First-principles data

tetragonal Ti₃Mo₂Co (P4/mmm), (110) surface plane, 8.7 Å film
functional: EAM (force field)
surface formation energy: 1.7 J m⁻²

trigonal LaPbSbO₆ (P312), neutral Cu interstitial (Cuᵢ), 27-atom cell
functional: r²SCAN
largest displacement of a host atom: 0.224 Å

rhombohedral Y₂PtTe (R3m), (112̄0) surface plane, 6.2 Å film
functional: PBEsol
valence band maximum below the vacuum level: 3.4 eV

triclinic CsGeTaS₅ (P1̄)
functional: PET-MAD-S 1.6 (machine-learned potential)
enthalpy of formation: -1.1 eV per atom

Ga2Al2AsSb3 (Cm)
functional: r²SCAN
mean density of states in a window of roughly ±0.4 eV centred on E_F: 0.043 states/eV per atom

tetragonal In₂CrO₆ (I4̄2m)
functional: DD-r2SCANH
computed E_g: 3.5 eV

monoclinic ZrTi₃V₂C₆ (C2/m)
functional: r²SCAN
lattice parameter a: 10.17 Å
unit cell dimension b: 3.066 Å
lattice constant c: 8.685 Å

Ag3VS3Se (R3m), Mg substituting for Ag, 1 in 12
functional: r2SCAN+rVV10
remark: doubtful: it includes the strain energy of another functional's geometry
substitutional energy: -2.3 eV

HfTi2Ga2 (P4/mbm), (100) surface, 7.2 Å film
functional: HISS
remark: doubtful: it includes the strain energy of another functional's geometry
surface formation energy: 2.3 J m⁻²

rhombohedral perovskite lanthanum aluminium oxide, P-on-Al substitution (PAl), 7.14% P
functional: HSE06
computed maximum gap around the Fermi energy: 4.864 eV
computed HOMO-LUMO gap: 0.000 eV
experiment: undoped LaAlO3 (R-3c): band gap 5.6 eV (single crystal, optical measurement)

Y5RuAg4, (101) film, about 10 Å thick (on the ordered crystal's own axes), with Zn for the outermost Ag
functional: r²SCAN
vacuum work function: 3.3 eV

orthorhombic La₃PdGe₃ (Imm2)
functional: PBEsol
minimum optical phonon frequency ω_min at the Γ point (imaginary modes negative): 40.48 cm^-1

CdHg2Zn2Te5 (Cm), neutral Hg vacancy (site 1 of 2), 30-atom cell, from the pure elements
functional: LDA
remark: doubtful: it includes the strain energy of another functional's geometry
formation enthalpy: 1.5 eV

tetragonal Ta₂Nb₂Ru (I4/mmm), (101) surface plane, 9.4 Å film
functional: HSE06
mean density of states in a window of roughly ±0.2 eV centred on E_F: 0.460 states/eV per atom

L12 TiPt3 (Pm-3m), Y substituting for Ti, 1 in 8
functional: PET-MAD-S 1.6 (machine-learned potential)
substitutional energy: -0.5 eV

orthorhombic BaPdSe₂ (Cmcm)
functional: r²SCAN
remark: doubtful
orientationally averaged effective hole mass (harmonic average): 1.361 m_0

tetragonal W₂IrPt (P4/mmm), (110) surface plane, 3.9 Å film
functional: HSE06
remark: doubtful
mean density of states in a window of roughly ±0.2 eV centred on E_F: 0.404 states/eV per atom

tetragonal MgCu₆Si₂ (P4/mmm), neutral Mg self-interstitial (Mgᵢ), 36-atom cell
functional: HSE06
mean density of states in a window of roughly ±0.4 eV centred on E_F: 0.220 states/eV per atom

trigonal HfNi₃Zn₂ (P3̄m1), In-on-Zn substitution (InZn) (next to 3 Hf, 8 Ni and 3 Zn), 1 in 12
functional: PET-OMat-S (machine-learned potential)
substitutional energy: 0.4 eV

Mg2VO4 (Fd-3m), Nb substituting for Mg, 1 in 8
functional: PBEsol
mean density of states in a window of roughly ±0.4 eV centred on E_F: 0.356 states/eV per atom
spin polarization near E_F: 95.94 %
net μ_spin per cell: 7 μ_B
maximum local spin moment: 1.240 μ_B

tetragonal dizirconium silicide (Zr₂Si) (I4/mcm), Ti-on-Si substitution (TiSi), 1 in 8
functional: HSE06
substitutional energy: 3.8 eV

SmZn2Al2 (I4/mmm), neutral Al-on-Sm antisite, 25-atom cell
functional: HSE06
remark: not the ground state
mean density of states in a window of roughly ±0.4 eV centred on E_F: 0.472 states/eV per atom
spin polarization near E_F: 34.28 %
net μ_spin per cell: 22.93 μ_B
maximum local spin moment: 5.613 μ_B

ScVO4 (P2/c), neutral V vacancy, 48-atom cell
functional: PBEsol
net μ_spin per cell: 5 μ_B
maximum local spin moment: 1.073 μ_B

orthorhombic VW₅Mo₆ (Immm), (001) surface plane, 13.3 Å film
functional: HISS
mean density of states in a window of roughly ±0.2 eV centred on E_F: 0.473 states/eV per atom

V3Mo3Sb2 (R32)
functional: PET-OMAD-S (machine-learned potential)
c44: 121.3 GPa
Poisson's ratio (Hill): 0.271
v_L (polycrystal): 6.137 km/s
transverse sound velocity v_t of the polycrystalline aggregate: 3.438 km/s
Debye temperature (elastic): 459.1 K

monoclinic scandium orthoniobate (ScNbO₄) (C2/c)
functional: PBEsol
mean atomic volume: 11 Å³ per atom

tetragonal W₃GeSi₅ (I4mm), (110) surface plane, 9.1 Å film
functional: HISS
vacuum work function: 4.4 eV

orthorhombic CoPt₂Cu₄ (Immm), (010) surface plane, 5.4 Å film
functional: PBEsol
net magnetization: 0.3 μ_B/atom

tetragonal LaCo₂P₂ (P4/nmm), (100) surface plane, 8.0 Å film
functional: PBEsol
surface formation energy: 1.4 J m⁻²

tetragonal Fe₂Pt₃Ni (P4/mmm), (110) surface plane, 7.6 Å film
functional: HSE06
net magnetization: 1.5 μ_B/atom

rhombohedral Cr₂TaNbC₄ (R3̄m), (112̄0) surface plane, 7.7 Å film
functional: r²SCAN
vacuum work function: 4.4 eV

monoclinic As₄SeS₃Br₄ (Cm)
functional: PET-OMat-S+D3(BJ) (machine-learned potential)
remark: doubtful: it relaxed to a cell whose proportions differ from the given one's by over 8%
enthalpy of formation: -0.4 eV per atom